Benchmark for OsSbS (P21/c)

Band gap. Calculations give 1.65 eV with DD-RSH-CAM with spin-orbit coupling, 1.17 eV with PBE, 1.20 eV with TPSS, 1.10 eV with vdW-DF3-opt2, 1.17 eV with LDA, 1.14 eV with PBEsol, 1.14 eV with vdW-DF-cx, 1.92 eV with HSE06, 1.87 eV with HSE06@PBE, 1.34 eV with r²SCAN, 1.36 eV with r2SCAN+rVV10, 1.36 eV with mBJ, 1.60 eV with GW (G0W0@r2SCAN) and 1.18 eV with revTPSS. Experiment gives 1.2 eV (powder, 300 K, handbook value).

Density. Calculations give 10.04 g/cm³ with PBE, 10.3 g/cm³ with r2SCAN+rVV10, 10.4 g/cm³ with HSE06, 10.38 g/cm³ with PBEsol, 10.21 g/cm³ with r²SCAN and 10.16 g/cm³ with vdW-DF3-opt2. Measurements give 10.35 g/cm³ (arsenopyrite type, 298 K, X-ray density).